Simulation summary

| compound | space group | system | method | result | measured |
|---|---|---|---|---|---|
| ordered Si0.5Ge0.5 | P-6m2, No. 187 | - | BLYP | theoretical largest spacing between adjacent energy levels near the Fermi level 0.213 eV; theoretical E_gap (HOMO-LUMO) 0.213 eV | Si0.5Ge0.5 (alloy, amorphous): optical gap 1.43 eV (film, hydrogenated a-Si,Ge:H, about 50 at.% Ge, magnetron sputtered, Tauc plot) |
| CdZnTe2 | R3m | I substituting for Te (next to 3 Cd and 1 Zn), 1 in 14 | optB88-vdW | theoretical largest spacing between adjacent energy levels near the Fermi level 0.612 eV; theoretical E_gap (HOMO-LUMO) 0.000 eV | - |
| W2MoS4Se2 | - | Fe substituting for W (next to 6 S) in a sheet, 16.7% Fe | r2SCAN meta-GGA | theoretical largest spacing between adjacent energy levels near the Fermi level 0.251 eV; theoretical E_gap (HOMO-LUMO) 0.251 eV | - |
| silicon (Si) | I4_1/amd, No. 141 | under -0.8% of biaxial strain in the (001) plane | DFT (PBE) | theoretical largest spacing between adjacent energy levels near the Fermi level 0.532 eV; theoretical E_gap (HOMO-LUMO) 0.532 eV | unstrained Si (diamond-type): band gap 1.1 eV (indirect) |
| ordered In0.5Al0.5As | R3m, No. 160 | neutral vacancy on the Al sublattice (site 1 of 2), 32-atom cell | DFT (PBEsol) | theoretical largest spacing between adjacent energy levels near the Fermi level 0.332 eV; theoretical E_gap (HOMO-LUMO) 0.000 eV | - |
| ordered Cd0.5Zn0.5S | P3m1, No. 156 | - | HSEsol | theoretical largest spacing between adjacent energy levels near the Fermi level 2.358 eV; theoretical E_gap (HOMO-LUMO) 2.358 eV | - |
| ordered AlP0.5As0.5 | R3m, No. 160 | under +4.5% of biaxial strain in the (0001) plane ({111} on the underlying cubic axes) | PBE0@PBE | theoretical largest spacing between adjacent energy levels near the Fermi level 2.510 eV; theoretical E_gap (HOMO-LUMO) 2.510 eV | - |
| Al2TaNbN4O2 | P1, No. 1 | Si-for-N substitution (site 3 of 4), 1 in 12 | DFT (PBEsol) | theoretical largest spacing between adjacent energy levels near the Fermi level 0.585 eV; theoretical E_gap (HOMO-LUMO) 0.585 eV | - |
| lithium nitrate (LiNO3) | R-3c, No. 167 | - | PBE+D3(BJ) | theoretical largest spacing between adjacent energy levels near the Fermi level 3.033 eV; theoretical E_gap (HOMO-LUMO) 3.033 eV | - |
| ordered ZnS0.5Se0.5 | P-4m2, No. 115 | - | DFT-LDA | theoretical largest spacing between adjacent energy levels near the Fermi level 1.482 eV; theoretical E_gap (HOMO-LUMO) 1.482 eV | - |
| ordered Mo0.5W0.5S2 | P-6m2, No. 187 | Cl-for-S substitution (next to 3 W), 1 in 16 | HSE03 | theoretical largest spacing between adjacent energy levels near the Fermi level 0.746 eV; theoretical E_gap (HOMO-LUMO) 0.000 eV; net spin magnetic moment per cell 0.993 μ_B; highest spin magnetic moment among all atomic sites 0.190 μ_B | undoped Mo0.5W0.5S2 (alloy, P63/mmc): band gap 1.4 eV (photoluminescence at ambient conditions) |
| antimony trisulfide (Sb2S3) | C2/m, No. 12 | Pb-for-Sb substitution (3-fold site), 1 in 12 | HSE06 hybrid DFT | theoretical largest spacing between adjacent energy levels near the Fermi level 1.119 eV; highest spin magnetic moment among all atomic sites 0.097 μ_B | undoped Sb2S3 (orthorhombic, Pnma): band gap 1.7 eV (300 K) |